| Formula | Symmetry | Case | observed | Functional | Remark | Result |
|---|---|---|---|---|---|---|
| zinc-blende BP | - | - | thermal conductivity = 500 W/(m K) (cubic, 298 K) | PET-OMat-S (machine-learned potential) | - | average κL at room temperature 406.9 W/mK; orientation-averaged phonon thermal conductivity at room temperature for isotopically pure material 454.3 W/mK |
| ordered ZnS0.25Se0.75 | P-43m | - | - | r²SCAN | - | average κL at room temperature 15.50 W/mK; orientation-averaged phonon thermal conductivity at room temperature for isotopically pure material 16.16 W/mK |
| YVO4 | I4_1/amd | P = 3 GPa | YVO4 (I41/amd): thermal conductivity = 9.5 W/(m K) (single crystal, along c, undoped, approximate literature average); YVO4 (I41/amd) at ambient pressure: thermal conductivity = 8.9 W/(m K) (in the basal plane, 295 K, quasi-one-dimensional flash method); YVO4 (zircon, I41/amd): thermal conductivity = 9.6 W/(m K) (single crystal, along a, 300 K, undoped) | PET-OMAD-S+D3(BJ) (machine-learned potential) | - | average κL at room temperature 7.056 W/mK; κL perpendicular to c at room temperature 6.024 W/mK; lattice thermal conductivity κL along c at room temperature 9.121 W/mK; orientation-averaged phonon thermal conductivity at room temperature for isotopically pure material 7.062 W/mK |
| w-BN | P63mc | -3% uniaxial strain along [11-20] | unstrained BN (cubic, F-43m): thermal conductivity = 600 W/(m K) (300 K); unstrained BN (h-BN, P63/mmc): thermal conductivity = 602 W/(m K) (in the basal plane, 298 K, trilayer, uncertainty 247); unstrained BN (hexagonal, P63/mmc): thermal conductivity = 3 W/(m K) (along c, approximate value) | PET-OMat-S (machine-learned potential) | - | average κL at room temperature 723.1 W/mK; κL perpendicular to c at room temperature 749.8 W/mK; lattice thermal conductivity κL along c at room temperature 669.6 W/mK; orientation-averaged phonon thermal conductivity at room temperature for isotopically pure material 1335 W/mK |
| In2Ga3AlAs6 | P-4m2 | - | - | PET-MAD-S 1.6 (machine-learned potential) | - | average κL at room temperature 17.13 W/mK; κL perpendicular to c at room temperature 20.02 W/mK; lattice thermal conductivity κL along c at room temperature 11.33 W/mK; orientation-averaged phonon thermal conductivity at room temperature for isotopically pure material 17.26 W/mK |
| Si | C2/m | - | Si (diamond cubic, Fd-3m): thermal conductivity = 150 W/(m K) (300 K) | PET-OMat-S (machine-learned potential) | - | average κL at room temperature 57.62 W/mK; orientation-averaged phonon thermal conductivity at room temperature for isotopically pure material 59.70 W/mK |
| NaLuO2 | I4_1/amd | - | - | r²SCAN | - | average κL at room temperature 10.20 W/mK; κL perpendicular to c at room temperature 11.12 W/mK; lattice thermal conductivity κL along c at room temperature 8.363 W/mK; orientation-averaged phonon thermal conductivity at room temperature for isotopically pure material 10.21 W/mK |
| GeS2 | I-42d | at 6 GPa | - | PET-OMat-S (machine-learned potential) | - | average κL at room temperature 5.993 W/mK; κL perpendicular to c at room temperature 4.756 W/mK; lattice thermal conductivity κL along c at room temperature 8.468 W/mK; orientation-averaged phonon thermal conductivity at room temperature for isotopically pure material 6.253 W/mK |
| CaO2 | C2/c | - | - | PET-MAD-S 1.6 (machine-learned potential) | - | average κL at room temperature 13.05 W/mK; orientation-averaged phonon thermal conductivity at room temperature for isotopically pure material 13.25 W/mK |
| MgTe | R3m | P = 2 GPa | - | PET-OMat-S (machine-learned potential) | - | average κL at room temperature 6.289 W/mK; κL perpendicular to c at room temperature 6.333 W/mK; lattice thermal conductivity κL along c at room temperature 6.200 W/mK; orientation-averaged phonon thermal conductivity at room temperature for isotopically pure material 6.460 W/mK |
| CaMgC2N4 | P2/m | - | - | r²SCAN | - | average κL at room temperature 10.38 W/mK; orientation-averaged phonon thermal conductivity at room temperature for isotopically pure material 10.48 W/mK |
| InVO4 | Cmcm | - | - | PET-OMAD-S (machine-learned potential) | - | average κL at room temperature 9.955 W/mK; orientation-averaged phonon thermal conductivity at room temperature for isotopically pure material 9.967 W/mK |
| Pb4SnTe5 | R-3m | - | Pb0.8Sn0.2Te (alloy, Fm-3m): thermal conductivity = 0.92 W/(m K) (295 K, less the electrons' part) | r²SCAN | - | average κL at room temperature 0.795 W/mK; κL perpendicular to c at room temperature 0.787 W/mK; lattice thermal conductivity κL along c at room temperature 0.810 W/mK; orientation-averaged phonon thermal conductivity at room temperature for isotopically pure material 0.796 W/mK |
| Ga3PSb2 | Imm2 | - | - | PET-OMat-S (machine-learned potential) | - | average κL at room temperature 15.63 W/mK; orientation-averaged phonon thermal conductivity at room temperature for isotopically pure material 16.01 W/mK |
| wurtzite GaAs | - | - | GaAs (F-43m): thermal conductivity = 46 W/(m K) (typical value), thermal conductivity = 0.48 W/(cm K) (rounded guide value), thermal conductivity = 0.455 W/(cm K) | PET-OMAD-S (machine-learned potential) | - | average κL at room temperature 27.11 W/mK; κL perpendicular to c at room temperature 27.73 W/mK; lattice thermal conductivity κL along c at room temperature 25.86 W/mK; orientation-averaged phonon thermal conductivity at room temperature for isotopically pure material 27.52 W/mK |
| zinc-blende BeS | F-43m | - | - | r²SCAN | - | average κL at room temperature 153.7 W/mK; orientation-averaged phonon thermal conductivity at room temperature for isotopically pure material 166.6 W/mK |
| Mg2ZnO3 | Cmcm | - | - | r²SCAN | - | average κL at room temperature 19.34 W/mK; orientation-averaged phonon thermal conductivity at room temperature for isotopically pure material 19.73 W/mK |
| SnGe2STe2 | P3m1 | P = 4 GPa | - | PET-OMAD-S (machine-learned potential) | - | average κL at room temperature 2.042 W/mK; κL perpendicular to c at room temperature 1.927 W/mK; lattice thermal conductivity κL along c at room temperature 2.271 W/mK; orientation-averaged phonon thermal conductivity at room temperature for isotopically pure material 2.054 W/mK |
| wurtzite ZnS | - | biaxial ε∥ = -1%, (10-10) plane | unstrained ZnS (sphalerite, F-43m): thermal conductivity = 26.6 W/(m K) (single crystal, 273 K); unstrained ZnS (wurtzite, P63mc): thermal conductivity = 27 W/(m K) (in the basal plane) | PET-OMAD-S (machine-learned potential) | - | average κL at room temperature 42.05 W/mK; κL perpendicular to c at room temperature 41.66 W/mK; lattice thermal conductivity κL along c at room temperature 42.85 W/mK; orientation-averaged phonon thermal conductivity at room temperature for isotopically pure material 48.49 W/mK |
| chalcopyrite BeSiN2 | - | biaxial ε∥ = +2%, (110) plane | - | PET-MAD-S 1.6 (machine-learned potential) | - | average κL at room temperature 110.8 W/mK; κL perpendicular to c at room temperature 106.4 W/mK; lattice thermal conductivity κL along c at room temperature 119.6 W/mK; orientation-averaged phonon thermal conductivity at room temperature for isotopically pure material 114.5 W/mK |
| BeHg3Te4 | P-43m | - | - | GGA-PBEsol | doubtful | average κL at room temperature 1.565 W/mK; orientation-averaged phonon thermal conductivity at room temperature for isotopically pure material 1.571 W/mK |
| Al3P2As | I-4m2 | P = 3 GPa | - | PET-MAD-S 1.6 (machine-learned potential) | - | average κL at room temperature 60.52 W/mK; κL perpendicular to c at room temperature 67.62 W/mK; orientation-averaged phonon thermal conductivity at room temperature for isotopically pure material 60.52 W/mK |
| wurtzite MgSe | P63mc | - | - | GGA-PBEsol | - | average κL at room temperature 15.65 W/mK; κL perpendicular to c at room temperature 14.71 W/mK; lattice thermal conductivity κL along c at room temperature 17.52 W/mK; orientation-averaged phonon thermal conductivity at room temperature for isotopically pure material 16.66 W/mK |
| LiCdSBr | P3m1 | - | - | r²SCAN | - | average κL at room temperature 5.154 W/mK; κL perpendicular to c at room temperature 5.564 W/mK; lattice thermal conductivity κL along c at room temperature 4.334 W/mK; orientation-averaged phonon thermal conductivity at room temperature for isotopically pure material 5.252 W/mK |
| In3AlAs2P2 | P3m1 | - | - | PET-OMat-S (machine-learned potential) | - | average κL at room temperature 22.09 W/mK; κL perpendicular to c at room temperature 24.06 W/mK; lattice thermal conductivity κL along c at room temperature 18.16 W/mK; orientation-averaged phonon thermal conductivity at room temperature for isotopically pure material 22.16 W/mK |
| GeSiO4 | I41md | -2% uniaxial strain along [110] | - | PET-OMat-S+D3(BJ) (machine-learned potential) | - | average κL at room temperature 30.32 W/mK; κL perpendicular to c at room temperature 26.55 W/mK; lattice thermal conductivity κL along c at room temperature 37.88 W/mK; orientation-averaged phonon thermal conductivity at room temperature for isotopically pure material 31.47 W/mK |
| zinc-blende GaN | F-43m | P = 12 GPa | GaN (phase not stated) at ambient pressure: thermal conductivity = 2.3 W/(cm K) (single crystal, 298 K, freestanding, 200 um thick, steady-state four-probe) | PET-OMat-S (machine-learned potential) | - | average κL at room temperature 277.7 W/mK; orientation-averaged phonon thermal conductivity at room temperature for isotopically pure material 378.2 W/mK |
| YScO3 | P21/m | - | YScO3 (cubic sesquioxide, Ia-3): thermal conductivity = 4.1 W/(m K) (single crystal, undoped) | GGA-PBEsol | doubtful | average κL at room temperature 5.410 W/mK; orientation-averaged phonon thermal conductivity at room temperature for isotopically pure material 5.411 W/mK |
| GaAl2BN4 | I-4 | at 8 GPa | - | PET-OMat-S (machine-learned potential) | - | average κL at room temperature 67.45 W/mK; κL perpendicular to c at room temperature 72.26 W/mK; lattice thermal conductivity κL along c at room temperature 57.81 W/mK; orientation-averaged phonon thermal conductivity at room temperature for isotopically pure material 71.97 W/mK |
| cadmoselite (CdSe) | - | - | thermal conductivity = 9 W/(m K) (300 K, approximate), thermal conductivity = 6.2 W/(m K) (hexagonal, point group 6mm, single crystal, in the basal plane, 293 K), thermal conductivity = 6.9 W/(m K) (hexagonal, point group 6mm, single crystal, along c, 293 K) | PET-OMAD-S (machine-learned potential) | - | average κL at room temperature 7.927 W/mK; κL perpendicular to c at room temperature 7.546 W/mK; lattice thermal conductivity κL along c at room temperature 8.691 W/mK; orientation-averaged phonon thermal conductivity at room temperature for isotopically pure material 8.139 W/mK |
| In2GaAlO6 | P-6m2 | P = 10 GPa | - | GGA-PBEsol | doubtful: two programs disagree under PBEsol | average κL at room temperature 29.75 W/mK; κL perpendicular to c at room temperature 31.00 W/mK; orientation-averaged phonon thermal conductivity at room temperature for isotopically pure material 29.85 W/mK |
| Mg3ZnO4 | Imm2 | at 4 GPa | - | r²SCAN | - | average κL at room temperature 30.79 W/mK; orientation-averaged phonon thermal conductivity at room temperature for isotopically pure material 32.02 W/mK |